Simulation summary

When KLiIr4B4 in P4/mmm is calculated with GGA-PBE, the net moment is 0.00 μB per atom.
We ran r²SCAN+rVV10 on HgPo in F-43m and found that its net moment is 0.00 μB per atom.
We ran RPBE on the (102) surface of DyCuAs2 in P4/nmm and found that its adsorption energy of H by RPBE is -0.13 eV, its adsorption energy of CH3 by RPBE is 0.65 eV and its adsorption energy of H less that of CH3 by RPBE is -0.77 eV.
We ran r²SCAN on matlockite-type CaHBr and found that its volume is 20.2 Å³ per atom. Experimentally, it has a volume of 19.62 Å³/atom (diffraction).
We ran HSE06 defect energies in mass-action equilibrium on Cu2O, doped with 10^19 cm⁻³ Li, grown at 1020 °C with anion share 0.25 (remark: a lower limit) and found that its log10 of the solubility per cm³ is 21.50.
When LaTeCl in P4/nmm is calculated with HSE, the theoretical band gap is 1.20 eV.
We ran HSE on InAlS3 in P63mc and found that its volume is 23.1 Å³ per atom.
When TiTaMoB6 in R3m is calculated with r²SCAN, the energy of formation is -0.72 eV per atom.